[GGA-PBEsol] Sn₂STe (space group Cm): V/N = 27.1 Å3/atom
[revPBE+D3(BJ)] BiInCs₂Cl₆ (space group P4/mmm) (remark: doubtful): density of electronic states g(E) within roughly 0.2 eV on either side of the Fermi level = 0.170 states/eV per atom
[r²SCAN] ZnMg₅Se₆ (space group P4/mmm): harmonic mean of the directional hole effective masses = 0.510 m_e, GH = 46.10 GPa, Hill Young's modulus EH = 112.8 GPa, second-order elastic constant C11 = 131.1 GPa, second-order elastic constant C12 = 32.95 GPa
[GGA-PBEsol] ScNaO₂ (space group I4₁/amd) (remark: without LO-TO splitting): maximum zone-center phonon frequency (no LO-TO splitting) = 481 1/cm
[DFT-LDA] GeO₂ (germanium(IV) oxide) (space group P2₁3) (remark: doubtful): V/N = 15.2 Å3/atom; vs experimental value: GeO2 (P42/mnm): volume 9.26 Å³/atom (diffraction)
[HSE06@PBE] ZnMgS₂ (space group P4̄m2): calculated band-gap energy = 3.61 eV
[GGA-PBEsol] B2 ZnAu: unit-cell parameter a = 3.129 Å, calculated density = 14.22 g/cm3, mean distance to the closest neighbouring atom = 2.710 Å, shortest Zn–neighbor distance in the first coordination shell = 2.710 Å, maximum distance from Zn to its first-shell neighbors = 2.710 Å; vs experimental value: a = 3.15 Å (β' cP2)
[DFT-LDA] fcc cobalt metal: density of electronic states g(E) within roughly 0.2 eV on either side of the Fermi level = 1.171 states/eV per atom, ⟨vF⟩ = 3.658 10⁵ m/s, near-EF spin polarization = -70.49 %, largest on-site spin moment = 1.624 μB; vs experimental value: Co (cubic close-packed (fcc), nanocrystalline, Fm-3m): ordered moment 1.8 μB (film, 21.6 nm, for Co, 300 K, SQUID magnetometry)
[GGA-PBE] Al4P3As (space group Amm2): incompressibility = 78 GPa
[PET-OMat-S (machine-learned potential)] PtCoFe₂ (space group Cmcm): formation energy from the elements = -0.07 eV per atom
[GFN1-xTB (tight binding)] PtZrS₂Se₂, 2D slab, +0.8% biaxial strain in its plane: E_strained − E_unstrained = 0.759 meV atom⁻¹, mean in-plane 2D stress (positive = tensile) = 0.399 N/m
[GGA-PBEsol] PbTiO2Se (space group P4mm): calculated smallest direct gap = 1.156 eV